Computed values

## monoclinic K4AuCuAs2 in C2/m
r²SCAN results
compression modulus: 24 GPa

## orthorhombic V2Pd3 in Cmcm
MEAM (force field) results
compression modulus: 215 GPa

## Au5Ag6Zn in Immm
GGA-PBEsol results
compression modulus: 141 GPa

## orthorhombic Ca2SnTe3 in Immm
PET-OMat-S (machine-learned potential) results
compression modulus: 38 GPa

## trigonal Hf3TiSe5Te3 in P3m1
rVV10 results
compression modulus: 33 GPa

## orthorhombic Zr4Ti2NbBi in Amm2
GGA-PBEsol results
compression modulus: 108 GPa

## monoclinic Nb2Cr3C2 in C2/m
r²SCAN results
compression modulus: 288 GPa

## orthorhombic Y5ScRh3Pd3 in Imm2
r²SCAN results
compression modulus: 109 GPa

## rhombohedral ScPO3 in R3m
SOGGA11 results
compression modulus: 71 GPa

## tetragonal BaLaSb in I4/mmm
PET-OMat-S (machine-learned potential) results
compression modulus: 29 GPa

## monoclinic Ba2ThCu2Se5 in C2/m
SevenNet-0 (machine-learned potential) results
compression modulus: 37 GPa

## La3Rh2InGa2 in Amm2
GGA-PBEsol results
compression modulus: 72 GPa

## tetragonal Y3CuAg2 in P4/mmm
GGA-PBEsol results
compression modulus: 76 GPa

## trigonal HgAs2 in P-3m1
GGA-PBEsol results
compression modulus: 41 GPa

## tetragonal Si2Ge in P4_32_12
r²SCAN results
compression modulus: 80 GPa

## Mo4S5Se2Te in Pm
PET-MAD-S 1.6+D3(BJ) (machine-learned potential) results
compression modulus: 42 GPa

## orthorhombic CsPSSe2 in Immm
GGA-PBEsol results
compression modulus: 8 GPa

## cubic Fe12Co3Ni in Pm-3m
GGA-PBEsol results
compression modulus: 214 GPa

## NaCd2InS4 in Cm
r²SCAN results
compression modulus: 48 GPa

## tetragonal ZnGa2Se2S2 in P-42m
r²SCAN results
compression modulus: 55 GPa

## monoclinic AuAlSe2 in C2/m
MACE-MPA-0 (machine-learned potential) results
compression modulus: 64 GPa

## orthorhombic Rh2Pt in Pnma
GGA-PBEsol results
compression modulus: 294 GPa
experiment: Rh0.66Pt0.33 (fcc solid solution, Fm-3m): bulk modulus 259 GPa (300 K, synchrotron XRD in diamond anvil cell)

## monoclinic Pb3GeSe4 in Pm
r2SCAN+rVV10 results
compression modulus: 25 GPa

## MnRhP in Pnma
GGA-PBEsol results
compression modulus: 208 GPa
experiment: MnRhP (P-62m): bulk modulus 213.5 GPa (high-pressure X-ray diffraction)

## LuHOS in P21/m
SevenNet-l3i5 (machine-learned potential) results
compression modulus: 68 GPa

## HfZr5B3N2 in Cm
PET-OMat-S (machine-learned potential) results
compression modulus: 159 GPa

## tetragonal BaCaZn in I4mm
GGA-PBEsol results
compression modulus: 20 GPa

## Nb4Mo in I4/m
GGA-PBEsol results
compression modulus: 198 GPa

## tetragonal VCr7 in I4/mmm
GGA-PBEsol results
compression modulus: 272 GPa

## orthorhombic Zn2CuAg in Imma
GGA-PBEsol results
compression modulus: 121 GPa

## PbSnPo2 in R-3m
PET-MAD-S 1.6 (machine-learned potential) results
compression modulus: 39 GPa

## monoclinic Cu2ZnSiSe2Te2 in C2
MACE-MPA-0 (machine-learned potential) results
compression modulus: 54 GPa